r2SCAN meta-GGA gives KMnO4 [Pnma] (no spin) a calculated E_gap of 2.18 eV. r2SCAN meta-GGA predicts that Na3Fe4O8 [C2/m] has a formation enthalpy of -1.68 eV/atom. DFT (PBE) predicts that CoSr₂O₃Cl [P4/nmm] has a highest magnetic moment on any atom of 2.16 μB, a magnetic polarization J of 0.00 T, a spin polarization ratio at the Fermi energy (absolute value) of 0.0 % and an energy by which FM order is favored over the best competing order of -128 meV per magnetic atom. In the lab, CoSr2O3Cl (P4/nmm) shows an ordered moment of 2.82 μB (for Co, at 3 K, by neutron diffraction, on a powder). r2SCAN+D3 gives MgF₂·5H₂O [Pbcn] a cell volume per atom of 8.2 A^3/atom. r2SCAN meta-GGA gives PbCu2O3 [C2/c] a maximum spin polarization of the current over all directions of 0.0 %, a maximum altermagnetic spin splitting of 0.00 eV, an average altermagnetic (AM) splitting of opposite-spin bands of 0.000 eV and a stabilization energy of the best altermagnetic state over the best non-altermagnetic state of -12.2 meV per magnetic atom. PBE0 predicts that AgLuPbF₆ [P6̄2c] has a calculated minimum direct band gap of 6.33 eV, a bandgap calculated with spin–orbit coupling (SOC) of 5.83 eV, a density of 8.25 g/cm³ and a decomposition energy ΔEd (compound minus competing phases) of 12 meV atom⁻¹. r2SCAN meta-GGA gives Y₂CaH₆ [I4/mmm] a formation enthalpy of -0.74 eV/atom. r2SCAN+U gives NiMn(BO3)2 [R-3] a highest magnetic moment on any atom of 2.60 μB, a magnetic polarization J of 0.14 T and an energy by which FM order is favored over the best competing order of -2.5 meV per magnetic atom. r2SCAN meta-GGA gives CaNiSi [P4/nmm] a density of 3.82 g/cm³, a decomposition energy ΔEd (compound minus competing phases) of 15 meV atom⁻¹, an energy of cohesion of 4.38 eV/atom and a D(EF) of 0.64 per eV per atom. r2SCAN+rVV10 predicts that SbBr₃ [R3̄] (no spin) has a formation enthalpy of -0.65 eV/atom. In the lab, SbBr3 (phase not stated) shows a formation enthalpy of -59.9 kcal/mol (298 K). r2SCAN meta-GGA predicts that Cd₂Co₂MgLu₄ [P2/m] has a cell volume per atom of 21.6 A^3/atom. r2SCAN meta-GGA predicts that Co₄FeGe₃ [Im3̄m] has a formation enthalpy of -0.06 eV/atom.